{"formula": "cubic RbKZnS", "sg": "F-43m", "xc": "PBEsol", "lowest q = 0 optical phonon frequency ν_opt (minus sign if imaginary) [cm-1]": 62.60}
{"formula": "rhombohedral Cs₂Rb₂KCuBi₂", "sg": "R-3m", "xc": "MACE-MPA-0 (machine-learned potential)", "lowest q = 0 optical phonon frequency ν_opt (minus sign if imaginary) [cm-1]": 23.37}
{"formula": "rhombohedral Al₅PSb₄", "sg": "R3m", "xc": "PET-MAD-S 1.6+D3(BJ) (machine-learned potential)", "mean atomic volume [Å³/atom]": 27.2}
{"formula": "hexagonal TaAl₂", "sg": "P6₄22", "case": "at the lattice parameters of TaRu₂", "xc": "rev-vdW-DF2", "average DOS within approximately ±0.2 eV of the Fermi level [states/eV per atom]": 0.672}
{"formula": "TaTi3P4", "sg": "C2", "case": "at 12 GPa", "xc": "r2SCAN", "mean atomic volume [Å³/atom]": 14.6}
{"formula": "Ag", "sg": "Im-3m", "case": "at 2 GPa", "xc": "r2SCAN", "mean atomic volume [Å³/atom]": 17.1, "measured": "Ag (Fm-3m) at ambient pressure: volume 16.87 Å³/atom (diffraction)"}
{"formula": "trigonal TiPtS₂Se₂", "sg": "P-3m1", "xc": "rev-vdW-DF2", "mean atomic volume [Å³/atom]": 20.5}
{"formula": "tetragonal LuNiSi", "sg": "I4₁md", "xc": "HISS", "mean atomic volume [Å³/atom]": 17.1}